Calculated properties

| Formula | Symmetry | System | Theory | Remark | Result | expt. |
|---|---|---|---|---|---|---|
| C$_{2}$H$_{6}$N$_{4}$Se$_{2}$ | P2$_{1}$/c, No. 14 | pressurized to 1.5 GPa | r²SCAN+D3(BJ) | without LO-TO splitting | highest zone-center phonon frequency 3390 cm⁻¹ | - |
| Ba4TiRu3O12 | R-3m | - | r²SCAN+SOC | - | net magnetic moment 0.20 μB per atom | - |
| Al3Sb2Se | Immm | - | PBEsol | - | elastic Debye temperature 330.4 K | - |
| Ir$_{2}$Cu$_{2}$Ag$_{2}$Ni | P1, No. 1 | P1 ordering, 46% unlike pairs | MACE-MPA-0 (machine-learned potential) | - | formation energy 0.25 eV per atom | - |
| BeMnO2 | I-42d | on the lattice of BeCdO2 | HSE06 | - | bulk modulus 113 GPa | - |
| GeSe2 | I-42d | +0.8% biaxial strain in the (001) plane | evGW@r²SCAN | - | computed smallest direct gap 3.530 eV | unstrained GeSe2 (P21/c): band gap 2.74 eV (at an unstated temperature) |
| TaMnCoAl | F-43m | +2.4% biaxial strain in the (110) plane, other dimensions held | GAM | - | energy relative to the unstrained cell 20.80 meV/atom; mean in-plane stress, positive in tension 10.73 GPa | - |
| Ge6SnSe8 | R-3 | +1.2% shear strain between [1-100] and [0001] | LAK | - | computed band gap 0.63 eV | - |